Computed values

Mo₂Se₈TaV (space group P3m1, no. 156), fixed VMo₂TaS₈ cell by rev-vdW-DF2 → density of states within about 0.4 eV of the Fermi level 0.394 states/eV per atom, spin polarisation near the Fermi level -4.55 %, largest spin moment on one atom 0.605 μB
CrNaTe₂ (space group P3̄m1, no. 164) by DFT (PBEsol) → density 5.401 g/cm³, mean distance to the nearest neighbour 2.844 Å, lattice constant a 4.014 Å, lattice constant c 7.276 Å, mean distance from the Te site to its 3 nearest neighbours 2.725 Å [lab value: a = 4.005 Å (powder X-ray diffraction)]
Al₅Cu₆Ta (space group Cmmm, no. 65), +2.4% equibiaxial strain in (001) by hybrid DFT (HSE06) → computed band gap 0.00 eV
Ir2Tl5 (space group C2/c) by PET-OMat-S (machine-learned potential) → shear modulus (Hill average) 13.08 GPa, Young's modulus (Hill average) 36.28 GPa, Poisson's ratio (Hill average) 0.387, longitudinal speed of sound in a polycrystal 2.289 km/s, transverse speed of sound in a polycrystal 0.982 km/s, elastic Debye temperature 113.6 K
AlMgNi₂ (space group P4/mmm, no. 123) by DFT (r2SCAN) → lattice constant a 2.864 Å, lattice constant c 6.211 Å, density 5.498 g/cm³, mean distance to the nearest neighbour 2.504 Å, shortest distance from Ni to another atom 2.452 Å
Fe₅Mo (space group P6̄2m, no. 189) by DFT-LDA → computed band gap 0.00 eV
AuInNi₂ (space group P4/mmm, no. 123), +1.5% equibiaxial strain in (100) by LAK → density of states within about 0.2 eV of the Fermi level 0.319 states/eV per atom, mean Fermi velocity 3.780 10⁵ m/s
SnTe₂ (tin ditelluride) (space group R3̄m, no. 166) by rev-vdW-DF2 (remark: doubtful: it relaxed to a cell whose proportions differ from the given one's by over 8%) → density of states within about 0.2 eV of the Fermi level 0.610 states/eV per atom
GaLa₂O₂ (space group I4/mmm, no. 139) by MACE-MPA-0 (machine-learned potential) → volume 22.7 Å³ per atom
Mn₃Pd₅Pt₂ (space group P4/mmm, no. 123) by PET-OMat-S (machine-learned potential) (remark: without LO-TO splitting) → top optical phonon 240 cm⁻¹
Ba2SrSn2O7 (space group I4/mmm) by SevenNet-l3i5 (machine-learned potential) → energy of formation -2.28 eV per atom
Be₂Hg₂MgTe₅ (space group R3m, no. 160), 2 GPa by hybrid DFT (HSE06) → computed band gap 1.46 eV